According to HSE06 hybrid DFT, sodium manganese copper arsenide (NaMn2CuAs2) (space group I41md) has a theoretical band gap of 1.20 eV.
According to r2SCAN meta-GGA, Ti3Ni3BP2 (space group P-62m) has a bulk modulus of 211 GPa.
According to r2SCAN+U, BaCrF4 (space group C2/m) (remark: the magnetic order is undecided) has a net moment of 0.67 μB per atom.
At the r2SCAN meta-GGA level, silver gadolinium oxide (AgGdO2) (space group R-3m) shows a volume of 17.2 Å³ per atom.
According to r2SCAN meta-GGA, NiFe2OsO6 (space group R3) has an energy of formation of -1.33 eV per atom.
According to DFT (PBE), silver mercury fluoride (AgHgF8) (space group C2/m) has an energy of formation of -0.81 eV per atom.
According to r2SCAN+U, Ra3BaCo4O12 (space group Pmm2) has a density of 7.46 g/cm³ and an energy above competing phases of 2 meV/atom.
According to r2SCAN meta-GGA, FeMoO4Cl (space group P4/nmm) has a volume of 16.9 Å³ per atom. In the lab, it shows a volume of 16.24 Å³/atom (diffraction).
At the a test of r2SCAN+U+rVV10's magnetic order (no splitting calculated) level, NiCrBr4 (space group Pc) shows a mean altermagnetic splitting in HSE06 of 0.000 eV.
According to r2SCAN meta-GGA, C15 TaV2 (space group Fd-3m) has a shear modulus of 32 GPa and a Young's modulus of 91 GPa. As measured, TaV2 (Fd-3m) has a shear modulus of 47.8 GPa (10 K, resonant ultrasound spectroscopy). As measured, TaV2 (alloy, Im-3m) has a Young's modulus of 143.8 GPa (295 K, resonant ultrasound spectroscopy).
At the DFT (PBE) level, lutetium aluminum oxide (LuAlO3) (space group R3c) shows a net moment of 0.00 μB per atom.
At the DFT (PBE) level, cesium zirconium chloride (Cs3Zr2Cl9) (space group R-3c) (compare: mixture) shows a band gap in PBE of 0.63 eV.
According to DD-r2SCANH with spin-orbit coupling, BaAlSiH (space group P3m1) has a theoretical band gap of 1.26 eV.
At the r2SCAN+rVV10 level, cesium zinc arsenide (CsZnAs) (space group P4/nmm) shows a volume of 27.5 Å³ per atom.
At the DD-r2SCANH with spin-orbit coupling level, tungsten oxide (WO3) (space group I4/mcm) shows an excess of the least direct gap over the band gap by DD-r2SCANH of 0.09 eV.
According to r2SCAN+rVV10, La2GdO4Br (space group P4/mmm) has a volume of 18.8 Å³ per atom.